First-principles data

1. Rb2Ni2O5 (C2): r2SCAN+U atomic volume 17.0 Å3/atom
2. MnFeO3 (Cc): r2SCAN r²SCAN-calculated μ_0M_s 0.00 T
3. A-type Gd2O3: r2SCAN atomic volume 14.2 Å3/atom [expt.: Gd2O3 (Ia-3): volume = 15.70 Å³/atom (diffraction)]
4. Mg8VO9 (P-3m1, #164): r2SCAN E_form -2.89 eV/atom
5. LiMn2FeO4 (Ama2, #40): r2SCAN+U calculated minimum vertical gap between the valence and conduction bands 1.82 eV
6. AgSbTe (P-1, #2): r2SCAN+rVV10 atomic volume 30.1 Å3/atom
7. Mg2Sc2Se5 (C2/m, #12): r2SCAN+rVV10 E_form -1.74 eV/atom
8. Fe2CoNi (Fm-3m, #225), (331) face: r2SCAN surface energy γ 2.39 J/m²
9. NbPd3Te3 (P63/mcm): r2SCAN+rVV10 net magnetization 0.00 Bohr magnetons per atom
10. KBa2Nb2MoO9 (P-3m1, #164): r2SCAN density ρ 6.10 g/cc, energy above the convex hull of competing phases -8 meV per atom, cohesive energy of the solid 6.15 eV/atom
11. Mn3Cr2Ge3O12 (Ia-3d, #230): r2SCAN+U net magnetisation per magnetic atom with non-collinear spins allowed 4.20 μB
12. Mn3Al10 (P63/mmc): r2SCAN modulus of rigidity 70 GPa, Young's modulus E 171 GPa